DFT results

[LDA] zincblende HgSe [F-43m, #216]: V/N = 28.1 Å³/atom; vs observed: volume 27.98 Å³/atom (diffraction)
[MACE-MPA-0 (machine-learned potential)] cubic TlAs [F-43m, #216]: ΔHf = 0.13 eV atom⁻¹
[GGA-PBE] monoclinic HfTa2Ge4Si2 [P2, #3]: calculated band gap = 0.00 eV
[vdW-DF-cx] monoclinic W2MoS5Te [Cm, #8], neutral S vacancy (V(S)) (site 2 of 5), supercell of 27 atoms: calculated largest energy gap near the Fermi level = 0.388 eV, calculated E_gap (HOMO-LUMO) = 0.388 eV
[GGA-PBEsol] wurtzite CdS(11-20) [P63mc, #186], 4.1 Å thin film: surface formation energy = 0.35 J/m2
[revPBE] SiO2 [P1], Al substituting for Si (site 3 of 4), 1 in 8 (remark: doubtful: it includes the strain energy of another functional's geometry): energy of substitution = 1.96 eV
[LDA] 1T-SnSSe, substitutional As on the S site (As(S)), on 1 of 9 sublattice sites (remark: doubtful: it includes the strain energy of another functional's geometry): energy of substitution = 1.49 eV
[PBE+D3(BJ)] trigonal Mo2SSe2Te [P3m1, #156]: unit-cell edge length a = 3.296 Å, lattice constant c = 12.83 Å